DFT results

With r2SCAN meta-GGA, we obtain for KLi2Bi (space group Pmmn) a magnetization M of 0.0 μB per atom.
Calculations on FeClF2 (space group Cc) with r²SCAN+U yield a ρ_calc of 3.30 g/cm^3 and a decomposition energy ΔE_d (compound minus competing phases) of 65 meV atom⁻¹.
Calculations on LaCa2NaS4 (space group Cmmm) with r²SCAN+rVV10 yield an E_form of -2.3 eV per atom.
With r²SCAN+rVV10, we obtain for Eu2CaH6 (space group P-62m) a mean atomic volume of 12 Å^3/atom.
Calculations on FeMn2O3F (space group Ima2) with r²SCAN+U+rVV10 yield a magnetization M of 0.0 μB per atom.
With r2SCAN meta-GGA, we obtain for Sc5Cl4F11 (space group P4/mmm) a magnetization M of 0.0 μB per atom.
In the lab, SnMgCa (Pnma) shows a volume of 26.68 Å³/atom (diffraction). With r2SCAN meta-GGA, we obtain for SnMgCa (space group Pnma) a mean atomic volume of 27 Å^3/atom.
With r2SCAN meta-GGA, we obtain for OsNd2LiO6 (space group P2_1/c) a bulk modulus B of 123 GPa.